PdNiSi₂, (010) surface slab, ~12 Å thick, indexed on the ordered crystal's axes, outermost Pd replaced by Ru
functional: optB88-vdW
N(E) within ~0.2 eV of E_F: 0.393 states/eV per atom

monoclinic GaAlO₃, (001) slab, film 5.6 angstroms in thickness
functional: PBE
ionization potential: 6.8 eV

LaYO₃ (space group R32), (10-10) slab, film 3.5 angstroms in thickness
functional: WC
CBM depth below vacuum: 1.1 eV

BaSr2Zr2SnO9 (space group Cmmm)
functional: PW91
remark: doubtful: it includes the strain energy of another functional's geometry
enthalpy of mixing ΔH_mix from the Cmmm end members Ba₃Zr₂SnO₉ and Sr₃Zr₂SnO₉: 0.930 meV per atom

SrBr₂ (space group Pnma)
functional: PBE
cell volume per atom: 36 Å³/atom
experimental value: volume 37.65 Å³/atom (diffraction)

Hg₂Zn₃S₂Te₃ (space group Cm)
functional: HSE06+D3(BJ)
calculated highest occupied to lowest unoccupied eigenvalue gap: 0.107 eV

Y₃Pd₄ (space group R-3), Au_{Pd} (site 2 of 3), 6.25% Au substitution
functional: r2SCAN
a-axis length: 13.25 Å
unit-cell parameter c: 5.731 Å
average distance from the dopant site to its 8 nearest neighbors: 2.981 Å
lattice volume change on a per-atom basis: 0.565 %

TiVO₄ (space group Pc), (010) slab, film 9.1 angstroms in thickness
functional: PBEsol
E_vac − E_F: 5.5 eV

Ba₂CaWO₆ (space group I4/m), La_{Ba}, substituted fraction x = 1/6
functional: PBEsol
remark: doubtful
total spin magnetic moment of the cell: 0.104 μB
largest local magnetic moment (spin contribution): 0.026 μB

FeNi₂ (space group I4/mmm), Mn_{Fe}, substituted fraction x = 1/9
functional: MACE-MPA-0 (machine-learned potential)
energy of substitution: 0.0 eV

Mo2AsP (space group Pmn21), (100) surface, 6.5 Å film
functional: PBEsol
N(E) within ~0.2 eV of E_F: 0.785 states/eV per atom

Ga₂TeSe (space group P3m1), Br_{Se} (site 3 of 4), substituted fraction x = 1/12
functional: PBE+D3(BJ)
energy of substitution: 0.7 eV

B2 CoFe, (110) slab, film 16.1 angstroms in thickness
functional: PBE
surface formation energy: 2.3 J m-2

W₃MoTe₄Se₄ (space group Pm)
functional: PBE+D3(BJ)
N(E) within ~0.4 eV of E_F: 0.278 states/eV per atom
enthalpy of mixing ΔH_mix from the Pm end members W₃MoTe₈ and W₃MoSe₈: -9.719 meV per atom

La₂Y₂Sc₃AlO₁₂ (space group P-4)
functional: PBEsol
remark: doubtful: the cell and its end members may not have kept one structure
enthalpy of mixing ΔH_mix from the I-42m end members LaYAl₂O₆ and LaYSc₂O₆: 8.905 meV per atom

rhombohedral Bi2Se3 (space group R-3m), sheet, 2 layers
functional: HSE06@PBE
CBM depth below vacuum: 4.9 eV

Si₂CGe (space group Pmn2₁), (100) slab, film 8.5 angstroms in thickness
functional: PBE+D3(BJ)
remark: doubtful: it includes the strain energy of another functional's geometry
surface formation energy: 1.3 J m-2

TiSe (space group Pnma), (001) slab, film 15.7 angstroms in thickness
functional: r2SCAN
N(E) within ~0.2 eV of E_F: 0.654 states/eV per atom

HfTi4N5 (space group Immm)
functional: PBE
N(E) within ~0.2 eV of E_F: 0.418 states/eV per atom

HfS₂, ultrathin sheet
functional: PBEsol
CBM depth below vacuum: 5.9 eV

Ga3Sc2AlN6 (space group P31m)
functional: PBEsol
formation energy per atom: -1.1 eV/atom

ZrTiPd₂Si₄ (space group Pm), neutral Zr_{Pd} (7-fold site), periodic cell with 32 atoms
functional: PBEsol
avg. 1NN radial relaxation around the defect (+ outward, − inward): 0.096 Å
largest host-atom relaxation distance: 0.127 Å

CaMgS₂ (space group R-3m), (10-10) slab, film 6.7 angstroms in thickness
functional: PBE
surface formation energy: 0.9 J m-2

HfTiGe₂Si₂ (space group F222)
functional: PET-OMat-S (machine-learned potential)
remark: without LO-TO splitting
highest optical phonon frequency at Γ: 354 cm⁻¹

BaSbCl (space group Cc), (010) slab, film 5.3 angstroms in thickness
functional: SCAN
remark: doubtful: it includes the strain energy of another functional's geometry
surface formation energy: -0.2 J m-2

Zr₃TeS₂ (space group R32)
functional: HSE06
calculated band-gap energy: 0.0 eV

Hf₂TiZrO₈ (space group P-42m)
functional: PBEsol
formation energy per atom: -3.4 eV/atom

VTiTaC₃ (space group I4mm), (110) slab, film 8.6 angstroms in thickness
functional: PBE
E_vac − E_F: 3.9 eV

calcite-type MgCO₃, neutral V_{Mg}, 40-atom cell, μ_i = μ_i(pure element)
functional: PBEsol
E_f: 9.2 eV

Fe2CoNi (space group Cmcm), (001) surface, 8.2 Å film
functional: LDA
net magnetization: 2.0 μ_B/atom

TiMoCo (space group Ima2), (010) slab, film 5.8 angstroms in thickness
functional: r2SCAN
surface formation energy: 2.8 J m-2

δ-GaSe (space group P63mc), sheet, 2 layers
functional: HSE06@PBE
CBM depth below vacuum: 3.7 eV
experimental value: GaSe (phase not stated): electron affinity 3.35 eV